Formula & Space group & Case & Theory & Remark & Result & experimental value \\
\hline
CuRh3 & I4/mmm & in the unit cell of IrRh3 & r²SCAN & - & phonon-limited basal-plane resistivity at room temperature 11.40 μΩ-cm; phonon resistivity ρ_ph parallel to c at room temperature 33.12 μΩ-cm; electron-phonon coupling parameter 0.392; electronic mean free path at room temperature 5.418 nm & - \\
V3Ag4 & P6/mmm & in the unit cell of V3Pd4 & PBEsol & - & phonon-limited basal-plane resistivity at room temperature 33.39 μΩ-cm; phonon resistivity ρ_ph parallel to c at room temperature 68.41 μΩ-cm; electron-phonon coupling parameter 0.609; electronic mean free path at room temperature 3.105 nm & - \\
SrMg6Al2 & P4/mmm & - & r²SCAN & - & phonon-limited basal-plane resistivity at room temperature 10.24 μΩ-cm; phonon resistivity ρ_ph parallel to c at room temperature 11.64 μΩ-cm; electron-phonon coupling parameter 0.287; electronic mean free path at room temperature 15.68 nm & - \\
Zr2O & P-31m & - & PBEsol & - & phonon-limited basal-plane resistivity at room temperature 71.91 μΩ-cm; phonon resistivity ρ_ph parallel to c at room temperature 29.46 μΩ-cm; electron-phonon coupling parameter 0.312; electronic mean free path at room temperature 5.304 nm & - \\
Sc4InN2S & P-6m2 & on the lattice of Sc4InC2S & PBEsol & - & phonon-limited basal-plane resistivity at room temperature 21.64 μΩ-cm; phonon resistivity ρ_ph parallel to c at room temperature 413.5 μΩ-cm; electron-phonon coupling parameter 0.413; electronic mean free path at room temperature 5.277 nm & - \\
SrRu2As2 & I4/mmm & - & r²SCAN & - & phonon-limited basal-plane resistivity at room temperature 37.22 μΩ-cm; phonon resistivity ρ_ph parallel to c at room temperature 32.05 μΩ-cm; electron-phonon coupling parameter 0.341; electronic mean free path at room temperature 6.928 nm & - \\
Lu2NS & R3m & - & r²SCAN & - & phonon-limited basal-plane resistivity at room temperature 33.04 μΩ-cm; phonon resistivity ρ_ph parallel to c at room temperature 138.5 μΩ-cm; electron-phonon coupling parameter 0.494; electronic mean free path at room temperature 4.144 nm & - \\
PtCoO2 delafossite & - & - & PBEsol & - & phonon-limited basal-plane resistivity at room temperature 2.561 μΩ-cm; phonon resistivity ρ_ph parallel to c at room temperature 1406 μΩ-cm; electronic mean free path at room temperature 56.16 nm & resistivity = 1.82 μΩ cm (in the basal plane, 295 K, ion-beam-patterned bars), resistivity = 2.1 μΩ cm (delafossite, single crystal, in the basal plane, 295 K, four-probe a.c. transport) \\
ScTiSi & P4/nmm & - & r²SCAN & - & phonon-limited basal-plane resistivity at room temperature 35.14 μΩ-cm; phonon resistivity ρ_ph parallel to c at room temperature 85.34 μΩ-cm; electron-phonon coupling parameter 0.279; electronic mean free path at room temperature 4.822 nm & - \\
WNb & R3 & - & r²SCAN & - & phonon-limited basal-plane resistivity at room temperature 73.72 μΩ-cm; phonon resistivity ρ_ph parallel to c at room temperature 72.30 μΩ-cm; electron-phonon coupling parameter 0.701; electronic mean free path at room temperature 2.524 nm & - \\
TiNbC & I41md & in the unit cell of TiVC & PBEsol & - & phonon-limited basal-plane resistivity at room temperature 24.55 μΩ-cm; phonon resistivity ρ_ph parallel to c at room temperature 58.72 μΩ-cm; electron-phonon coupling parameter 0.423; electronic mean free path at room temperature 4.273 nm & - \\
YTa3Al8 & R3m & - & r²SCAN & - & phonon-limited basal-plane resistivity at room temperature 49.55 μΩ-cm; phonon resistivity ρ_ph parallel to c at room temperature 58.14 μΩ-cm; electron-phonon coupling parameter 0.572; electronic mean free path at room temperature 5.067 nm & - \\
Ti2ZnGe & I4/mmm & - & r²SCAN & - & phonon-limited basal-plane resistivity at room temperature 18.41 μΩ-cm; phonon resistivity ρ_ph parallel to c at room temperature 36.81 μΩ-cm; electron-phonon coupling parameter 0.361; electronic mean free path at room temperature 5.968 nm & - \\
AuCd5 & P-62m & in the unit cell of AuAg5 & r²SCAN & - & phonon-limited basal-plane resistivity at room temperature 4.813 μΩ-cm; phonon resistivity ρ_ph parallel to c at room temperature 3.203 μΩ-cm; electron-phonon coupling parameter 0.192; electronic mean free path at room temperature 31.03 nm & - \\
MgTi2Zr & P4mm & - & r²SCAN & - & phonon-limited basal-plane resistivity at room temperature 59.90 μΩ-cm; phonon resistivity ρ_ph parallel to c at room temperature 75.90 μΩ-cm; electron-phonon coupling parameter 0.501; electronic mean free path at room temperature 4.763 nm & - \\
LaAuPdIn & R3m & - & r²SCAN & - & phonon-limited basal-plane resistivity at room temperature 27.09 μΩ-cm; phonon resistivity ρ_ph parallel to c at room temperature 78.86 μΩ-cm; electron-phonon coupling parameter 0.848; electronic mean free path at room temperature 4.413 nm & - \\
AlSc2Zr & P4/mmm & in the unit cell of MgSc2Zr & PBEsol & - & phonon-limited basal-plane resistivity at room temperature 55.55 μΩ-cm; phonon resistivity ρ_ph parallel to c at room temperature 101.6 μΩ-cm; electron-phonon coupling parameter 0.511; electronic mean free path at room temperature 2.556 nm & - \\
ZrO & P-62m & in the unit cell of TiO & PBEsol & - & phonon-limited basal-plane resistivity at room temperature 10.25 μΩ-cm; phonon resistivity ρ_ph parallel to c at room temperature 12.01 μΩ-cm; electron-phonon coupling parameter 0.067; electronic mean free path at room temperature 61.74 nm & - \\
Ti3Ga & I4/mmm & - & PBEsol & - & phonon-limited basal-plane resistivity at room temperature 31.48 μΩ-cm; phonon resistivity ρ_ph parallel to c at room temperature 105.5 μΩ-cm; electron-phonon coupling parameter 0.489; electronic mean free path at room temperature 3.148 nm & - \\
Ba & Im-3m & +3% biaxial strain in (001), no Poisson relaxation & r²SCAN & - & phonon-limited basal-plane resistivity at room temperature 26.00 μΩ-cm; phonon resistivity ρ_ph parallel to c at room temperature 27.03 μΩ-cm; electron-phonon coupling parameter 0.208; electronic mean free path at room temperature 15.25 nm & unstrained Ba (Im-3m): resistivity = 36 μΩ cm (293 K); unstrained Ba (bcc, Im-3m): resistivity = 36 μΩ cm (273 K) \\
YNi2Al & P63/mmc & in the unit cell of ScNi2Al & PBEsol & - & phonon-limited basal-plane resistivity at room temperature 14.06 μΩ-cm; phonon resistivity ρ_ph parallel to c at room temperature 20.01 μΩ-cm; electron-phonon coupling parameter 0.317; electronic mean free path at room temperature 7.646 nm & - \\
AlB2-type VB2 & P6/mmm & - & r²SCAN & - & phonon-limited basal-plane resistivity at room temperature 9.186 μΩ-cm; phonon resistivity ρ_ph parallel to c at room temperature 6.426 μΩ-cm; electron-phonon coupling parameter 0.314; electronic mean free path at room temperature 9.527 nm & resistivity = 22.7 μΩ cm (293 K), resistivity = 16 μΩ cm \\
ZrNi6Al & P4/mmm & - & r²SCAN & - & phonon-limited basal-plane resistivity at room temperature 17.48 μΩ-cm; phonon resistivity ρ_ph parallel to c at room temperature 19.29 μΩ-cm; electron-phonon coupling parameter 0.111; electronic mean free path at room temperature 14.89 nm & - \\
W2RuCuAl8 & P312 & - & PBEsol & doubtful & phonon-limited basal-plane resistivity at room temperature 171.0 μΩ-cm; phonon resistivity ρ_ph parallel to c at room temperature 274.9 μΩ-cm; electron-phonon coupling parameter 1.320; electronic mean free path at room temperature 1.051 nm & - \\